Computed values

Within r²SCAN+rVV10, Ge4SiTe5 (R3m) is found to have a calculated E_g of 0.00 eV.

CdI (P63/mmc) was studied in HSE06+D3, where its calculated E_g equals 2.64 eV.

Within r2SCAN, kyawthuite (BiO4Sb) is found to have a calculated E_g of 3.36 eV.

Within r2SCAN, CoGe (Pnma) (nonmagnetic calculation) is found to have a calculated E_g of 0.00 eV. Experimentally, CoGe (P213) has a band gap of 0 eV (metallic, no gap).

Within DD-r²SCANH with spin-orbit coupling, Ca2Ga2O5 (Ima2) is found to have a calculated E_g of 5.38 eV.

Within HSE06, Be2N2Zn (Cmc21) is found to have a calculated E_g of 3.21 eV.

Within HSEsol, monoclinic BaBiO3 (C2/m) is found to have a calculated E_g of 0.93 eV.

Within r²SCAN+rVV10, AsCu3S3 (R3c) is found to have a calculated E_g of 1.16 eV. When AsCu3S3 (phase not stated) is measured, the band gap is 1.0 eV.

Ge2InSbTe6 (R3) was studied in HSE06, where its calculated E_g equals 0.98 eV.

Be2NiO3 (P42/mmc) was studied in r2SCAN, where its calculated E_g equals 0.55 eV.

H2PdRb6 (C2/m) was studied in r²SCAN+rVV10, where its calculated E_g equals 0.00 eV.

Within HSE06, Co4Sb9Sn3Y (R3) is found to have a calculated E_g of 0.25 eV.

Within HSE06+D3, SrSnSeS2 (Pnma) is found to have a calculated E_g of 1.42 eV.

As2BiCd2LaLi2SbSc (P3m1) was studied in r2SCAN (remark: without spin-orbit coupling), where its calculated E_g equals 0.26 eV.

AlF4Na (Cmcm) was studied in r²SCAN+rVV10, where its calculated E_g equals 7.70 eV.

Within r2SCAN, NiGa12O19 (C2/m) is found to have a calculated E_g of 1.53 eV.

HfO8Pt2Zn2 (Pnnm) was studied in r2SCAN, where its calculated E_g equals 1.56 eV.

Within TASK, PtSSi (P213) is found to have a calculated E_g of 1.86 eV.

AsInTe2 (R-3m) was studied in HSEsol, where its calculated E_g equals 0.00 eV.

SiP (P42/m) was studied in GW (G0W0@r²SCAN), where its calculated E_g equals 1.14 eV. As measured, SiP (Cmc21) has a band gap of 1.71 eV.

Rb2Na2Sn2Sb2BrCl (R3m) was studied in HSE06+D3, where its calculated E_g equals 1.03 eV.

Cd2SnTe3 (R3m) was studied in DD-RSH-CAM with spin-orbit coupling, where its calculated E_g equals 1.23 eV.

Within HSE06, alpha-MgCl2 (R-3m) is found to have a calculated E_g of 6.97 eV. In experiments on MgCl2 (R-3m), the band gap is 9.2 eV.

Within DD-RSH-CAM with spin-orbit coupling, Cs2O4W (C2/m) is found to have a calculated E_g of 8.73 eV.

OTa3 (R-3c) was studied in r2SCAN, where its calculated E_g equals 0.00 eV.

CaMg3O12Ti4 (R3) was studied in r2SCAN, where its calculated E_g equals 3.98 eV.

GeHf3O8 (I-42m) was studied in DD-r²SCANH with spin-orbit coupling, where its calculated E_g equals 7.23 eV.

Nb3P (I-4) was studied in r2SCAN, where its calculated E_g equals 0.00 eV. Experimentally, Nb3P (Ti3P type (tP32), P42/n) has a band gap of 0 eV (a metal, no gap).

Within r2SCAN, V2CrMnSi (Cm) is found to have a calculated E_g of 0.00 eV.

Within HSE06, BaO9Si3TlY (P-1) is found to have a calculated E_g of 5.32 eV.

beta-H3KSi (Pnma) was studied in r2SCAN, where its calculated E_g equals 2.72 eV.

Within HSE06 with spin-orbit coupling, GeSe (Cmc21) is found to have a calculated E_g of 1.03 eV. In experiments on GeSe (Pnma), the band gap is 1.08 eV (powder, optical reflectance).